Computed values

Crystal & Space group & Case & Method & Remark & Result & lab value \\
\hline
rhombohedral Li2TaNbO6 & No. 146 & neutral Li monovacancy (V(Li)) (site 1 of 2), supercell of 40 atoms & GGA-PBEsol & - & mean outward relaxation of the nearest neighbours around the defect 0.109 Å; largest atomic shift in the host crystal 0.144 Å & - \\
tetradymite-type Sb2SeTe2 & - & As incorporated on the Te sublattice (As(Te)), 1 out of 14 & PBE+D3(BJ) & - & theoretical E_gap (HOMO-LUMO) 0.000 eV & - \\
tetragonal SnO & - & - & r2SCAN+rVV10 & - & electronic density of states near the Fermi level (within about 0.4 eV) 0.036 states/eV per atom & - \\
orthorhombic CoFe(0 1 0) surface & No. 65 & film thickness 4.0 Å & GGA-PBEsol & - & vacuum work function 5.00 eV & - \\
orthorhombic C & No. 69 & two-dimensional crystal, thickness of 2 layers & AIREBO (force field) & doubtful: it includes the strain energy of another functional's geometry & cleavage energy 0.31 J/m2 & - \\
beta-Zr & No. 229 & - & GGA-PBE & - & volume per atom 22.8 Å³ per atom & volume = 23.72 Å³/atom (diffraction) \\
ilmenite-type MgGeO3 & R-3 & (11-20) surface, 7.4 Å film & GGA-PBEsol & - & E_surf 1.48 J/m2 & - \\
wurtzite GaSb(10-10) surface & - & film thickness 3.7 Å & PBE+D3(BJ) & - & EA 3.68 eV & GaSb (zinc blende, F-43m): electron affinity = 4.06 eV \\
tetragonal KAlF4 & No. 119 & Cs incorporated on the K sublattice (Cs(K)), 1 out of 8 & GGA-PBE & - & lattice parameter a 7.366 Å; c 3.856 Å; doped-site bond distance d_avg, averaged over the 8 nearest neighbours 3.062 Å; lattice volume change on a per-atom basis 3.901 % & - \\
trigonal MoSeTe & No. 164 & neutral interstitial F (F(i)), supercell size: 24 atoms, reference: pure elements & DFT-LDA & doubtful: it includes the strain energy of another functional's geometry & formation enthalpy -1.12 eV & - \\
rhombohedral NiAg & No. 166 & - & GGA-PBEsol & - & mean Fermi velocity ⟨vF⟩ 3.063 10⁵ m/s & - \\
beta-Zn2V2O7(1 1 0) surface & No. 12 & film thickness 5.0 Å & LDA+U & - & EA 5.16 eV & - \\
orthorhombic Li9Bi2Sb(0 0 1) surface & No. 71 & film thickness 21.0 Å & HSE06@PBE & - & theoretical energy gap 1.10 eV & - \\
monoclinic ZrSnS4 & No. 10 & - & PET-MAD-S 1.6+D3(BJ) (machine-learned potential) & - & lowest zone-center optical phonon frequency (negative if imaginary) 61.37 cm⁻¹ & - \\
orthorhombic GaAl3PSb3 & No. 38 & - & PBE+D4 & - & theoretical energy gap 0.20 eV & - \\
rhombohedral BiSbSeTe2 & No. 160 & two-dimensional crystal, 1-layer & PBE+D3(BJ) & doubtful & ionization energy 5.14 eV & - \\
orthorhombic CsI3(0 0 1) surface & No. 62 & film thickness 15.7 Å & PBE+D3(BJ) & doubtful: it includes the strain energy of another functional's geometry & E_surf 0.15 J/m2 & - \\
TiRuTe & F-43m & (110) surface, 10.7 Å film & r2SCAN meta-GGA & - & theoretical energy gap 0.39 eV & - \\
orthorhombic TaNbAsP & No. 44 & - & SevenNet-0 (machine-learned potential) & - & modulus of rigidity (Hill average) 60.49 GPa; Young's modulus (Voigt–Reuss–Hill average) 162.2 GPa; VRH Poisson's ratio 0.340; longitudinal acoustic velocity (polycrystalline average) 5.202 km/s; transverse sound velocity vt of the polycrystalline aggregate 2.559 km/s; θD from elastic constants 332.3 K & - \\
Pt(1 1 1) surface & - & film thickness 20.5 Å & GGA-PBEsol & - & E_surf 1.88 J/m2 & Pt (Fm-3m): mean surface energy = 2.28 J/m² (solid at melting point) \\
trigonal Nb2CN & No. 164 & Bi incorporated on the Nb sublattice (Bi(Nb)), 1-in-18 doping, with +2% equibiaxial strain parallel to (0001) & DFT-LDA & doubtful: it includes the strain energy of another functional's geometry & ΔE_sub 6.73 eV & - \\
orthorhombic Co2P & - & - & GGA-PBEsol & - & volume per atom 10.2 Å³ per atom & volume = 10.92 Å³/atom (diffraction) \\
CrNb2CN2 & Immm & - & GGA-PBEsol & - & electronic density of states near the Fermi level (within about 0.2 eV) 0.488 states/eV per atom; spin polarization near the Fermi level 9.07 %; max. atomic spin moment ms 1.819 Bohr magnetons & - \\
orthorhombic PdNiGe2 & No. 25 & - & GGA-PBE & - & bulk modulus K 125 GPa & - \\
pyrite-type PtBi2 & No. 205 & neutral Bi monovacancy (V(Bi)), supercell of 24 atoms & r2SCAN meta-GGA & - & electronic density of states near the Fermi level (within about 0.4 eV) 0.385 states/eV per atom & - \\
monoclinic Ga2AlAsN2 & No. 6 & - & revPBE+D3(BJ) & doubtful: the cells may differ in a second way, such as a distortion that only some of them made, so their differences needn't come from the stated change & electronic density of states near the Fermi level (within about 0.4 eV) 0.099 states/eV per atom & - \\
Hf2ZrS5Te & Cm & sheet, 1 layer & DFT-LDA & - & vacuum work function 5.28 eV & - \\
hexagonal Rh3Al & No. 194 & - & GGA-PBEsol & - & electronic density of states near the Fermi level (within about 0.4 eV) 0.988 states/eV per atom & - \\
WSeTe & P63mc & sheet, 1 layer & rev-vdW-DF2 & - & E_form -0.19 eV/atom & - \\
B1 ScS(1 1 0) surface & - & film thickness 3.6 Å & GGA-PBEsol & - & vacuum work function 3.16 eV & - \\
tetrataenite (NiFe) & - & (1 0 1) surface, film thickness 16.5 Å & r2SCAN meta-GGA & doubtful: it includes the strain energy of another functional's geometry & E_surf 2.32 J/m2 & - \\
beta-tin Si & - & neutral vacancy (V(Si)), supercell of 32 atoms & DFT-LDA & doubtful: the k-mesh, or the interpolation on it, may be too coarse & electronic density of states near the Fermi level (within about 0.4 eV) 0.367 states/eV per atom & - \\